At the r2SCAN+rVV10 level, WMo₂VTe₈ (space group P-6m2) shows a maximum atom-resolved spin moment of 1.234 μB.
At the LDA level, RbGeVCl₆ (space group P312) shows a maximum atom-resolved spin moment of 2.009 μB.
At the HSE06 level, rock-salt chromium nitride (remark: not the ground state) shows a maximum atom-resolved spin moment of 2.881 μB. In the lab, it shows an ordered moment of 2.4 μB (for Cr, in the orthorhombic phase below the Néel point, by neutron diffraction).
At the HISS level, As substituting for Se in LiHSe (space group Cc) (1 in 24) (remark: doubtful: the result may have an error that comes from the set-up or the analysis) shows a maximum atom-resolved spin moment of 0.102 μB.
At the r2SCAN level, VNb₂TaO₈ (010) (space group Imm2) (3.4 Å film) (remark: not the ground state) shows a maximum atom-resolved spin moment of 2.159 μB.
According to HSE06, a sheet of MnBr2 (space group P63mc) (3 layers) has a maximum atom-resolved spin moment of 4.553 μB.
At the HSE06 level, U₂Cu₂As₃O (space group P4/nmm) shows a maximum atom-resolved spin moment of 2.019 μB.
According to HSE06, EuCoO₃ perovskite (100) (10.6 Å film) has a maximum atom-resolved spin moment of 6.014 μB.
According to optPBE-vdW, an isolated sheet of CrPO₅ (space group P4/n) (1 layer) has a maximum atom-resolved spin moment of 1.005 μB.
According to r2SCAN+D3(BJ), TiVO3 (space group R32) has a maximum atom-resolved spin moment of 1.819 μB.
According to HSE06, the (110) surface of IrNiO4 (space group I41md) (8.8 Å film) has a maximum atom-resolved spin moment of 1.153 μB.
At the r2SCAN level, iridium on the molybdenum site (Ir(Mo)) (site 1 of 2) in β′-molybdenum trioxide (1 in 8) (remark: doubtful) shows a maximum atom-resolved spin moment of 1.004 μB.
According to HSE06, As substituting for S (next to 2 Au) in LaAuS2 (space group Pc) (1 in 16) (remark: doubtful: the result may have an error that comes from the set-up or the analysis) has a maximum atom-resolved spin moment of 0.344 μB.
According to HSEsol, neptunium nitride (NpN) (space group Fm-3m) has a maximum atom-resolved spin moment of 2.854 μB. When it is measured, the ordered moment is 1.4 μB (for Np).
At the r2SCAN level, sodium on the silicon site (Na(Si)) (site 2 of 2) in α-silicon nitride (1 in 24) shows a maximum atom-resolved spin moment of 0.524 μB.
At the AM05 level, barium iron tantalate (Ba₂FeTaO₆) (space group Fm-3m) (remark: not the ground state) shows a maximum atom-resolved spin moment of 3.939 μB.
According to HSE06, LaIrSbO₆ (space group P312) has a maximum atom-resolved spin moment of 0.618 μB.
According to HISS, the (100) surface of ZrTiSn (space group I4/mmm) (7.9 Å film) (remark: doubtful) has a maximum atom-resolved spin moment of 1.650 μB.
At the LDA level, TlCr₅S₈ (space group C2/m) (remark: not the ground state) shows a maximum atom-resolved spin moment of 3.226 μB.
At the SOGGA11 level, neutral antisite aluminum on the rhodium sublattice (Al(Rh)) in RhCo₃Al₄ (space group P4/mmm) (32-atom cell) shows a maximum atom-resolved spin moment of 0.015 μB.
According to WC, KMnVF6 (space group P312) has a maximum atom-resolved spin moment of 4.569 μB.
At the PBEsol level, LiMnZrS₄ (space group Imma) shows a maximum atom-resolved spin moment of 3.406 μB.
According to r2SCAN, the neutral nitrogen vacancy (V(N)) in Cs₂FeNiC₆N₆ (space group Fm-3m) (32-atom cell) has a maximum atom-resolved spin moment of 1.702 μB.
According to HISS, PbMn₂Cl₆ (11-20) (space group P-31m) (9.7 Å film) (remark: doubtful: the result may have an error that comes from the set-up or the analysis) has a maximum atom-resolved spin moment of 4.643 μB.